* BaLa2Te4 in I-42d: HSE computed VBM–CBM gap 1.88 eV
* Cu3SbSe3 in Pnma, No. 62: HSE06+D3 E_f -0.22 eV/atom; vs experiment: formation enthalpy -164 kJ/mol, or -0.2428 eV/atom (powder, 298 K, EMF)
* BeZnPN3 (11-1) in Cc, No. 9: r²SCAN surface energy 2.01 J/m^2
* Ga2CoSc3 (102) in P4/mmm, No. 123: r²SCAN surface energy 1.65 J/m^2
* KBaPdTaO6 in Pnnm, (001) surface: r2SCAN+rVV10 surface energy 1.51 J/m^2
* AlScGe3O9 in P-1, No. 2, neutral vacancy on the O sublattice, O-rich: r²SCAN defect formation enthalpy ΔHf 4.73 eV
* ordered BeGe0.5Si0.5N2 in Pmn21, No. 31: r2SCAN, without spin-orbit coupling, over all directions electron band mass 0.40 m_e
* Ti2ScGeN2 (10-14) in R-3m, No. 166: r²SCAN surface energy 1.47 J/m^2
* Ti3C2N (010) in Immm, No. 71, sites: 1: RPA, on RPBE's structures RPA adsorption energy of H -1.00 eV, RPA adsorption energy of Cl -2.58 eV, adsorption energy difference (H minus Cl) in the random phase approximation 1.57 eV
* FeAl (iron monoaluminide) in P4/mmm, No. 123, (102) surface: r²SCAN work function φ 4.39 eV
* LiCaPO4 (lithium calcium phosphate) in I-4, No. 82, (001) surface: r²SCAN surface energy 0.79 J/m^2
* Ga16TeO24F6 in P-3, No. 147: HSE computed minimum direct band gap 4.00 eV, bandgap calculated with spin–orbit coupling (SOC) 3.88 eV
* orthorhombic copper diselenide (101), slab: large: RPBE RPBE Ead(CO) -0.08 eV
* ErOF in R-3m: HSE (remark: 4f levels left out) computed minimum direct band gap 6.87 eV, bandgap calculated with spin–orbit coupling (SOC) 6.84 eV
* NiAs-type SnPt (20-21): r²SCAN surface energy 1.18 J/m^2
* Al8Mn5 in C2/m, No. 12: r²SCAN computed VBM–CBM gap 0.00 eV
* ordered Cs0.5Na0.5Ge0.5Si2.5As3 in P21/m, No. 11: G0W0@r2SCAN (with r2SCAN's spin-orbit coupling added) computed direct bandgap Eg,dir (G0W0 with SOC) 2.23 eV, computed minimum direct gap minus fundamental gap from G0W0 with spin-orbit coupling 0.03 eV
* MgHg2Cd8TcS12 in P1: r2SCAN+rVV10 shear modulus μ 15 GPa, modulus of elasticity 40 GPa
* SrHg2In in Cmcm: r2SCAN+rVV10 average volume per atom 26.4 Å3/atom
* Hg18GeS20 in P-42m: r2SCAN+rVV10 average volume per atom 25.4 Å3/atom
* GaCd3Cu8GdGe3Te4Se12 in Cm, No. 8: HSE computed VBM–CBM gap 0.87 eV
* Y2Ge5 in Pmmn, (112) surface: PET-MAD, on structures that it relaxed and DFT didn't (remark: on (112), with the saddle 0.62 eV below the gas) activation energy for dissociative chemisorption of H2O(g) (ML potential energies and geometries) 0.00 eV
* AlNiCoSi in F-43m, No. 216: r²SCAN magnetic moment 0.00 μB per atom
* TaMgYSrO6 (1-12) in P-1, No. 2: r²SCAN IP 6.02 eV
* RbCu4P2 in R-3m: r²SCAN E_f -0.25 eV/atom
* RuPtP8F24 in Cmm2, No. 35: HSE06+D3 (remark: the magnetic order is undecided) magnetic moment 0.06 μB per atom
* LiPa3O8 in I4/mmm: DD-r2SCANH with spin-orbit coupling minimum direct energy gap less the fundamental gap with the dielectric-dependent hybrid DD-r²SCANH 0.00 eV
* Sn8Pd4Ni4NbZr7 in Imm2, No. 44: r²SCAN E_f -0.73 eV/atom
* Sr2Si2H7 in P-3: r²SCAN magnetic moment 0.00 μB per atom
* Re7Ca4O28 in C2/c, No. 15: r²SCAN (remark: the magnetic order is undecided) magnetic moment 0.03 μB per atom
* Cu5Na5O6F2 in P21/m, No. 11: r²SCAN shear modulus μ 36 GPa, modulus of elasticity 91 GPa
* BiZnTi2 in P4/mmm, No. 123: r²SCAN magnetic moment 0.00 μB per atom